Computed values

| Compound | Space group | System | Method | Remark | Highest zone-center phonon frequency [cm⁻¹] | measured |
|---|---|---|---|---|---|---|
| hexagonal TiWN₂ | P6̄m2 | - | r2SCAN | without LO-TO splitting | 634 | - |
| layered LiCoO₂ | R3̄m | - | PET-OMAD-S (machine-learned potential) | without LO-TO splitting | 594 | highest zone-centre phonon = 595 cm⁻¹ (rhombohedral layered, Raman spectroscopy) |
| cubic Rb₂Se | - | biaxial ε∥ = -0.75%, (001) plane | PBEsol | without LO-TO splitting | 104 | - |
| zinc-blende GaAs | F-43m | +1.2% uniaxial strain along [110] | PBEsol | without LO-TO splitting | 267 | unstrained GaAs (F-43m): highest zone-centre phonon = 267.5 cm⁻¹ (zone-centre TO phonon) |